GGA-PBE gives a (010) film of WTa (about 9 Å thick ({110} on the underlying cubic axes), with Al for the outermost Ta) a density of states within about 0.2 eV of the Fermi energy of 0.821 states/eV per atom.

GGA-PBE gives the (010) surface of Zr2GaBi (Amm2) (7.8 Å film) a density of states within about 0.2 eV of the Fermi energy of 1.052 states/eV per atom.

r²SCAN predicts that cobalt metal (Fm-3m) has a density of states within about 0.2 eV of the Fermi energy of 0.659 states/eV per atom, a mean Fermi velocity ⟨vF⟩ of 5.420 10⁵ m/s, a spin polarisation of the electronic states near the Fermi level of -60.40 % and a largest on-site spin moment of 1.974 Bohr magnetons. In the lab, Co (cubic close-packed (fcc), nanocrystalline, Fm-3m) shows an ordered moment of 1.8 μB (film, 21.6 nm, for Co, 300 K, SQUID magnetometry).

GGA-PBE gives GaTi₂SeS₂(100) surface (C2) (14.1 Å film) a density of states within about 0.2 eV of the Fermi energy of 0.541 states/eV per atom.